DFT results

Formula  Space group  Case  Theory  Remark  Result  measured
Co₂PtSi₆  Immm  -  GGA-PBEsol  -  average volume per atom 13.5 Å³/atom  -
WSSe  P3̄m1  -  PET-OMat-S (machine-learned potential)  doubtful: it includes the strain energy of another functional's geometry  E_form -0.65 eV/atom  -
Zn₂Mg₂SSeTe₂  Pm  -  AM05  -  average volume per atom 27.1 Å³/atom  -
Ti₅NiBPb₂  Amm2  -  MS2  doubtful: it includes the strain energy of another functional's geometry  E_form -0.19 eV/atom  -
WTaSi₄  -  thin film exposing the (010) face, about 8 Å thick ({001} on the underlying tetragonal axes), with Al for the outermost Si  GGA-PBEsol  -  electron work function 3.29 eV  -
TiSc₂SiO₇ (010)  Cm  13.0 Å film  HSE06  -  IP 7.36 eV  -
NaLiNb2O6  R3  N substituting for O (3-fold site), 1 in 24  vdW-DF-cx  doubtful: it includes the strain energy of another functional's geometry  energy of substitution 4.98 eV  -
cubic nickel monoxide  -  -  HSE06  not the ground state  largest on-site spin moment 1.743 μB  ordered moment 1.698 μB (for Ni, 300 K, neutron powder diffraction)
Ga₅InAs₃Sb₃  P3m1  sulfur on the antimony site (SSb) (site 2 of 3), 1 in 9  LDA  doubtful  energy of substitution -0.40 eV  -
PtNiCoSi₆  Imm2  -  PET-OMat-S (machine-learned potential)  -  average volume per atom 14.0 Å³/atom  -
GeSiO₄ (010)  P2₁/c  8.6 Å film  HSE06@PBE  -  calculated bandgap energy 4.84 eV  -
Ni3Sn  P63/mmc  (0001) surface, 4.2 Å film  GGA-PBEsol  -  DOS within ~0.2 eV of EF 1.412 states/eV per atom  -
rutile vanadium dioxide (100)  P4₂/mnm  9.1 Å film  RPBE  -  electron work function 5.53 eV  VO2 (P21/c): work function 4.81 eV
SnTiZrHfS₈  -  two-dimensional (2D) nanosheet  GGA-PBEsol  -  hole effective mass mh* harmonically averaged over directions 0.329 m_0; alloy formation energy referenced to the corresponding Hf₂TiSnS₈ and Zr₂TiSnS₈ sheets -1.117 meV/atom  -
zinc-blende indium(III) phosphide  F4̄3m  -  GGA-PBEsol  -  cell parameter a 5.870 Å  a = 5.869 Å (zincblende, table headed low temperature)
Mo₂PbCaO₈  I4̄  tantalum on the molybdenum site (TaMo) (site 1 of 2), 1 in 4  AM05  -  calculated largest gap near EF 2.005 eV; calculated electronic gap between occupied and empty levels 0.000 eV  -
Zr₂HfS₃  R32  -  MACE-MPA-0 (machine-learned potential)  -  bulk elastic modulus 178 GPa  -
zirconium mononitride  P6₃/mmc  -  r²SCAN  -  DOS within ~0.2 eV of EF 0.262 states/eV per atom  -
Au2Al  -  (001) film, about 9 Å thick, with Hg for the outermost Au  GGA-PBE  -  DOS within ~0.2 eV of EF 0.383 states/eV per atom  -
In₂SeS  R3m  -  r2SCAN+D4  -  E_form -0.71 eV/atom  -
2H ε-gallium(II) selenide  -  two-dimensional (2D) nanosheet, 1 layer  LDA  -  E_vac − E_CBM 4.22 eV  GaSe (phase not stated): electron affinity 3.35 eV
aluminium niobate  P2₁  -  GGA-PBEsol  -  cell parameter a 4.890 Å; length of lattice vector b 4.722 Å; c-axis length 5.119 Å; density ρ 5.208 g/cc; nearest-neighbor distance averaged over all atoms 1.902 Å; lattice angle β of the conventional cell 97.28 deg  -
In2GaAlP4  Cm  (010) surface, 6.0 Å film  HSE06@PBE  -  calculated bandgap energy 1.78 eV  bulk Al0.25Ga0.25In0.5P (alloy, F-43m): band gap 2.25 eV (disordered alloy, at direct-indirect crossover composition)
In₂NiCo (110)  P4/mmm  8.6 Å film  LDA  -  magnetic moment 0.06 μ_B/atom  -